Computed values

- GdSnS (P4/nmm): DFT-PBEsol C44 -0.74 GPa, largest atomic spin magnetic moment 6.916 μ_B
- chalcopyrite AgGaTe2: DFT-PBEsol C44 24.34 GPa, largest normal-mode wavenumber at the simulation cell's Brillouin-zone center 200.6 cm-1, Poisson's ratio from the Hill-averaged bulk and shear moduli 0.336, vL (polycrystal) 3.490 km s⁻¹, transverse sound velocity vt of the polycrystalline aggregate 1.736 km s⁻¹, θD from elastic constants 187.0 K; vs lab value: longitudinal speed of sound = 2.99 km/s, Debye temperature = 212 K (chalcopyrite)
- CsKLi2Te2 (P-3m1, No. 164): PET-OMAD-S (machine-learned potential) C44 11.85 GPa, Poisson's ratio from the Hill-averaged bulk and shear moduli 0.232, vL (polycrystal) 2.905 km s⁻¹, transverse sound velocity vt of the polycrystalline aggregate 1.717 km s⁻¹, θD from elastic constants 178.2 K
- LiNbSeO6 (R3): DFT-PBEsol C44 137.8 GPa, Poisson's ratio from the Hill-averaged bulk and shear moduli 0.168, vL (polycrystal) 7.497 km s⁻¹, transverse sound velocity vt of the polycrystalline aggregate 4.735 km s⁻¹, θD from elastic constants 710.0 K